Simulation summary

When orthorhombic K2SiO3 [Cmc21, no. 36] is calculated with PBEsol, the crystallographic density Dx is 2.563 g/cm^3, the average distance from each atom to its closest neighbor is 1.972 Å, the lattice parameter a is 11.55 Å, the cell length b is 6.536 Å, the c lattice constant is 5.293 Å and the average K-site bond length (4 nearest neighbors) is 2.676 Å. In the lab, K2SiO3 (phase not stated) shows a density of 2.27 g/cm³. When tetragonal ZnPbO2 [P4mm, no. 99] (-0.8% uniaxial strain along [110]) is calculated with rev-vdW-DF2, the atomic volume is 16.4 Å³/atom. We ran PBEsol on Al3NPAs [P3m1] (+1.2% uniaxial strain along [0001]) and found that its elastic strain energy is 1.232 meV/atom and its uniaxial tensile stress (negative in compression) is 1.655 GPa. We ran HSE06@PBE on orthorhombic KLaHf2O6 [Amm2, no. 38] (at 8 GPa) and found that its calculated direct gap Eg,dir is 5.496 eV. We ran CHGNet 0.3.0 (machine-learned potential) on antifluorite Rb2Se [Fm-3m] (at 4 GPa) and found that its atomic volume is 37.6 Å³/atom. In experiments on Rb2Se (Fm-3m) at ambient pressure, the volume is 42.97 Å³/atom (diffraction). When BiSbSTe2 [R3m] (+2% biaxial strain in the (0001) plane) is calculated with LDA, the atomic volume is 29.1 Å³/atom. When MgSiO3 [R3c] (-1.2% biaxial strain in the (0001) plane) is calculated with WC, the harmonic mean of the directional hole effective masses is 1.706 m_0. We ran PBEsol on BaCaCd2Si2 [Pmm2] and found that its density of states N(E) averaged over approximately EF ± 0.2 eV is 0.418 states/eV per atom. We ran PBE+D3(BJ) on monoclinic AuAlI4 [C2/m, no. 12] (at 3 GPa) and found that its lattice parameter a is 13.10 Å, its cell length b is 3.937 Å, its c lattice constant is 7.146 Å, its crystallographic density Dx is 6.854 g/cm^3, its average distance from each atom to its closest neighbor is 2.661 Å and its average Al-site bond length (6 nearest neighbors) is 2.756 Å. When orthorhombic Mn2SeTe [C222, no. 21] is calculated with r2SCAN (remark: doubtful: it includes the strain energy of another functional's geometry), the formation energy from the elements is -0.74 eV/atom. When κ-Fe3AlC (-0.75% biaxial strain in the (110) plane) is calculated with PBEsol (remark: doubtful), the density of states N(E) averaged over approximately EF ± 0.2 eV is 1.174 states/eV per atom, the maximum site-projected spin moment is 0.597 μB and the direction-averaged in-plane stress σip (positive for tension) is -1.858 GPa. When Ni3Fe [R-3m] is calculated with LDA, the total magnetic moment per atom is 1.01 μ_B/atom. In the lab, Ni3Fe (Cu3Au type, Pm-3m) shows a saturation moment per atom of 1.2 μB (0 K, ordered state).